First-principles data

tetragonal ZrCdAg2S4 (I-42m, No. 121), biaxially strained by -1.5% in the (100) plane, cell otherwise fixed; LDA; theoretical smallest valence-to-conduction band gap at the same k-point: 1.374 eV
CaCu2SiS4 (I-42m), +1.6% uniaxial strain along [100], other dimensions held; HSE06 (remark: without LO-TO splitting); ω_max(Γ): 516 cm⁻¹
MgCdSSe (P3m1), at 1 GPa; r2SCAN; theoretical smallest valence-to-conduction band gap at the same k-point: 1.796 eV
CsRbMg2P2 (P4mm); PBEsol; hole effective mass mh* harmonically averaged over directions: 0.734 m₀; G_VRH: 18.04 GPa; Hill-averaged Young's modulus: 43.32 GPa; c11: 68.96 GPa; c12: 8.21 GPa
tetragonal Zn3Cu2Ni (P4/mmm, No. 123); WC; density of states within about 0.2 eV of the Fermi energy: 0.362 states/eV per atom
trigonal Ag2AsGaO4 (P-3m1, No. 164); HSE06; compression modulus: 134 GPa
tetragonal AuZr2Sc2 (I4/mmm, No. 139); TM (remark: doubtful: it includes the strain energy of another functional's geometry); E_form: -0.27 eV per atom
rhombohedral Zn2CdBeO4 (R3m, No. 160); PBEsol; average volume per atom: 11.4 Å³ per atom
hexagonal LiIBr2 (P63/mmc, No. 194); WC; average volume per atom: 30.7 Å³ per atom
tetragonal ZnCs2F4 (I4/mmm, No. 139); HSEsol+SOC; theoretical smallest valence-to-conduction band gap at the same k-point: 7.735 eV; G_VRH: 15.75 GPa; Hill-averaged Young's modulus: 41.16 GPa; c11: 65.29 GPa; c12: 28.83 GPa; c13: 21.41 GPa
HfPdAgSn (F-43m); MS-PBEl; E_form: -0.41 eV per atom
Al2Sc2Zr (I4/mmm); TM; E_form: -0.17 eV per atom
triclinic Ga7N3Sb2As2 (P1, No. 1); PET-OMat-S (machine-learned potential); polycrystalline transverse sound velocity: 2.814 km/s; Debye temperature ΘD from the average sound velocity: 349.1 K
cubic CoCrTa2 (Fm-3m, No. 225); GAM; compression modulus: 212 GPa
Cu2GaAlO4 (P-3m1), at 12 GPa; WC; theoretical VBM–CBM gap: 1.58 eV [lab value: CuAl0.5Ga0.5O2 (alloy, R-3m) at ambient pressure: band gap 2.84 eV (optical absorption)]
orthorhombic PdPtCuHf (Pmmm, No. 47); PBEsol; E_form: -0.62 eV per atom
triclinic BiHgCsBr3Cl3 (P1, No. 1), cell parameters taken from RbHgBiBr3Cl3; r2SCAN (remark: without LO-TO splitting); ω_max(Γ): 253 cm⁻¹
rhombohedral MgGeS2 (R-3m, No. 166); HSE06; theoretical VBM–CBM gap: 1.57 eV
hexagonal RhAuO2 (P63/mmc, No. 194); r2SCAN; lowest ω_opt(Γ) (< 0 if imaginary): 43.91 cm⁻¹; direction-averaged lattice contribution to the thermal conductivity at 300 K: 65.38 W/(m·K); κL perpendicular to c at 300 K: 71.61 W/(m·K); κph ∥ c at 300 K: 52.90 W/(m·K); isotropic average of the lattice thermal conductivity tensor at 300 K in the absence of isotopic disorder: 65.45 W/(m·K)
Cd3HgSb4As4 (R3m), +4.5% biaxial strain in the (0001) plane, other dimensions held; AM05; density of states within about 0.4 eV of the Fermi energy: 0.391 states/eV per atom; average in-plane stress (σxx + σyy)/2 (tensile > 0): 3.355 GPa
cubic thallium tantalum selenide (I-43m, No. 217), cell parameters taken from Tl3TaS4; PET-OMat-S (machine-learned potential) (remark: without LO-TO splitting); ω_max(Γ): 267 cm⁻¹
orthorhombic Mn2TaZr (Cmmm, No. 65); PBEsol (remark: doubtful: it relaxed to a cell whose proportions differ from the given one's by over 8%); total magnetic moment per atom: 0.10 μB per atom
CdSe (Fm-3m); r²SCAN+SOC; theoretical VBM–CBM gap: 0.00 eV [lab value: CdSe (hexagonal, P63mc): band gap 1.8 eV]
NiAs-type SnCu (P63/mmc), +2% biaxial strain in the (0001) plane; r2SCAN; lattice parameter a: 4.221 Å; cell length c: 4.952 Å; crystal density: 7.921 g/cm3; average nearest-neighbor distance ⟨dNN⟩: 2.605 Å; smallest first-neighbour distance of tin: 2.734 Å; maximum first-shell bond length around tin: 2.734 Å [lab value: unstrained SnCu (P63/mmc): a = 4.19, c = 5.086 Å (diffraction)]